First-principles data

Within r2SCAN+rVV10 shifted to the HSE06 gap, K₄CeBi₃S₈ (space group R3̄m, #166) is found to have a n(E ⊥ c) at 589 nm of 2.50 and a real part of the refractive index for E ∥ c at 589 nm of 2.29.
Within HSE06, GdClF₂ (space group Cmcm, #63) is found to have a calculated lowest direct bandgap of 6.55 eV.
Sc₂HfGa₉ (space group P4/mmm, #123) was studied in r2SCAN, where its average Bader volume per Sc atom equals 11.2 Å³, its average Bader volume per Hf atom equals 15.0 Å³ and its average Bader volume per Ga atom equals 18.3 Å³.
Within r2SCAN+rVV10, RbK2PbCl5 (space group Immm) is found to have a shortest Pb–Cl distance of 2.72 Å, a shortest K–Cl distance of 3.04 Å and a shortest Rb–Cl distance of 3.77 Å.
Within r2SCAN shifted to the HSE06 gap, Ra2MgNpO6 (space group Fm-3m) is found to have a lowest photon energy with direct absorption coefficient α_dir ≥ 10 μm⁻¹ of 4.60 eV, a direct optical absorption coefficient α at λ = 589 nm of 0.00 per μm and a photovoltaic efficiency limit of a 0.5 μm film from direct optical transitions of 0.0 %.
Sr₂NiPtO₆ (space group C2/m, #12) was studied in HSE06, where its calculated energy band gap equals 0.60 eV.
Pd₅Pt₄In₄ (space group I4/m, #87) was studied in r2SCAN, where its formation energy per atom equals -0.48 eV atom⁻¹.
Within r2SCAN+rVV10, TlSn₅Br₁₂ (space group C2/m, #12) is found to have a Fermi-level DOS including spin-orbit effects of 0.31 per eV per atom.
ZrNbMn₂ (space group P4/mmm, #123) was studied in r2SCAN, where its m(Zr) equals -0.67 μB, its m(Nb) equals -1.04 μB and its m(Mn) equals 3.21 μB.
PrNiIn (space group P6̄2m, #189) was studied in r2SCAN, where its single-crystal elastic constant C11 equals 111 GPa, its single-crystal elastic constant C12 equals 58.1 GPa, its single-crystal elastic constant C13 equals 75.8 GPa, its single-crystal elastic constant C33 equals 94.4 GPa and its single-crystal elastic constant C44 equals 43.7 GPa.
Within r2SCAN with spin–orbit coupling, C₈H₉NO₄S (space group P1̄, #2) is found to have a hole-band spin splitting of 0.00 meV, a coefficient α of the SOC-induced valence-band spin splitting of 0.00 eV Å, a conduction-band spin splitting of 0.00 meV and a spin-splitting coefficient α_CB of 0.00 eV Å.
Within r2SCAN, Co₂MoAl (space group P4/mmm, #123) is found to have a Co 3d PDOS at E_F (states/eV/Co atom) of 0.30, a Mo 4d PDOS at E_F (states/eV/Mo atom) of 0.50 and an Al 3p PDOS at E_F (states/eV/Al atom) of 0.080.
Sr₂BiAmO₆ (space group P2₁/c, #14) was studied in r2SCAN, where its average volume per atom equals 15.6 Å³/atom.
Within r2SCAN, Pd₂HfIn (space group P4/mmm, #123) is found to have a Fermi-level DOS including spin-orbit effects of 0.48 per eV per atom.
Zr₂Rh₃Cu₄ (space group C2/m, #12) was studied in r2SCAN, where its electronic density of states at the Fermi level N(E_F) equals 0.56 per eV per atom.
Ti₃Ni₃Pt₂ (space group Pmmm, #47) was studied in r2SCAN, where its magnetization M equals 0.22 μB/atom.
Sr₂TaMoO₆ (space group I4/m, #87) was studied in r2SCAN+U, where its average Bader charge of Sr equals 1.63 e, its average Bader charge of Ta equals 2.97 e, its average Bader charge of Mo equals 2.00 e and its average Bader charge of O equals -1.37 e.
Within r2SCAN+rVV10, C4H9CdCl3N2O (space group P21/c) is found to have a linear pressure coefficient of E_g of 7.0 meV/GPa, a calculated ∂E_g/∂(ln V) of -0.11 eV, a calculated direct-gap volume deformation potential a_V of -1.42 eV and a bulk modulus under hydrostatic loading of 15.1 GPa.
Within r2SCAN+rVV10, CuTaPS₅ (space group P1̄, #2) is found to have a bulk modulus of 27 GPa.
YFeW₂O₈ (space group P1̄, #2) was studied in r2SCAN+U, where its density of states effective mass for electrons equals 6.6 m_0, its effective DOS N_c (T = 300 K) equals 4.2e+20 cm^-3, its gap to the next-higher conduction band in the same spin channel equals 0.02 eV, its hole effective mass equals 8.9 m_0, its density-of-states mass m_d* for holes equals 5.9 m_0 and its N_v at 300 K equals 3.6e+20 cm^-3.
Within r2SCAN, Ta3MnAl2C (space group Fd-3m) is found to have a single-crystal elastic constant C11 of 409 GPa, a single-crystal elastic constant C12 of 97.5 GPa and a single-crystal elastic constant C44 of 155 GPa.
MnRh₃Al₂ (space group P3̄m1, #164) was studied in r2SCAN, where its spontaneous magnetization equals 0.66 T and its spin polarization at E_F equals 16 %.
In experiments on Bi2OS2 (tetragonal layered, CeOBiS2 type, P4/nmm), the band gap is 0.99 eV (powder, diffuse reflectance). In experiments on Bi2OS2 (P4/nmm), the optical gap is 0.99 eV (from a Tauc plot that assumes a direct transition, at an unstated temperature, by diffuse reflectance, on a powder). Bi₂OS₂ (space group Cmc2₁, #36) was studied in HSE06, where its calculated lowest direct bandgap equals 2.18 eV, its calculated band gap including spin-orbit coupling equals 1.29 eV and its calculated smallest direct gap including spin–orbit coupling (SOC) equals 1.59 eV.
Within r2SCAN, LaY2MgAu4 (space group R-3m) is found to have an electronic density of states at the Fermi level N(E_F) of 0.62 per eV per atom.